Simulation summary

formula & symmetry & theory & remark & bulk modulus [GPa] & observed \\
\hline
NaZnCdAlSe3S & P1 & DFT-HSE06 & - & 48 & - \\
Ge2SeTe & R3m & rVV10 & - & 30 & Ge2SeTe (alloy, R3m): bulk modulus 43 GPa (synchrotron powder XRD in a diamond anvil cell) \\
CaCdAgIn & #216 & DFT-PBEsol & - & 56 & - \\
Sc2AlIn & #225 & AM05 & - & 77 & - \\
BaSrZnB2O6 & Cm & MACE-MPA-0 (machine-learned potential) & - & 67 & - \\
Ca3ZnO4 & #139 & DFT-PBEsol & - & 125 & - \\
HfZrTi2Nb2N6 & #38 & SevenNet-l3i5 (machine-learned potential) & - & 270 & - \\
TlCdInI3Br3 & #1 & DFT-PBEsol & - & 16 & - \\
TiWSSe3 & P3m1 & GFN1-xTB (tight binding) & doubtful: it relaxed to a cell whose proportions differ from the given one's by over 8% & 52 & - \\
HfNiSi2 & #31 & PET-OMat-S (machine-learned potential) & - & 146 & - \\
Al4PAs2Sb & P-4m2 & DFT-r2SCAN & - & 73 & - \\
Ti2CuAl5 & #65 & DFT-PBEsol & - & 120 & - \\
SnGe4C & #119 & PET-OMat-S (machine-learned potential) & doubtful: the cell is unstable against strain in DFT & 67 & - \\
Ti6Si2P & #189 & DFT-PBEsol & - & 158 & - \\
Ta3W5 & Cmmm & PET-OMat-S (machine-learned potential) & - & 253 & - \\
MnCo2 & Fd-3m & SevenNet-0 (machine-learned potential) & - & 117 & - \\
Ti6W3Ni2Pd & #71 & DFT-PBEsol & - & 192 & - \\
Na2Mg2PAs & #99 & PET-MAD-S 1.6 (machine-learned potential) & - & 40 & - \\
Ti2S2SeTe & #156 & rVV10 & - & 37 & - \\
Ga3NPAs & P3m1 & DFT-PBEsol & - & 91 & - \\
ZnAl2ZrN4 & #6 & DFT-PBEsol & - & 171 & - \\
LiAgZnSiSe4 & #82 & DFT-PBEsol & - & 50 & - \\
NaIrSe2 & P-3m1 & DFT-PBEsol & - & 64 & - \\
As2TeSeCl2 & #2 & PET-OMat-S+D3(BJ) (machine-learned potential) & - & 23 & - \\